Simulation summary

hybrid DFT (HSE06) run on Ca3Ag2Zn2P4 (P-3m1) finished: calculated band gap Eg = 0.09 eV
DFT (r2SCAN) run on Ag2HgGeTe2S2 (C2, #5) finished: formation energy = -0.18 eV/atom
r2SCAN+rVV10 run on Cs2HgPdBr6 (I4/mmm, #139) finished: volume = 33.2 Å³/atom
HSE06 with spin-orbit coupling where it matters, at 300 K run on TlNdS2 (R-3m, #166), carriers: electrons (remark: without spin-orbit coupling) finished: HSE06 electron DOS mass = 2.68 m0
DFT (r2SCAN) run on LaZn2PN4(10-10) (P3121, #152) finished: ionization energy = 3.54 eV
r2SCAN+rVV10 run on BaS3 (P21212) finished: volume = 26.5 Å³/atom; vs experiment: volume = 24.16 Å³/atom (diffraction)
DFT (r2SCAN) run on Mg2RhGe2(20-1) (C2/m, #12) finished: work function φ = 3.62 eV
r2SCANh run on Zn2TiO4 (dizinc titanate) (Imma, #74) finished: net magnetization = 0.00 μB per atom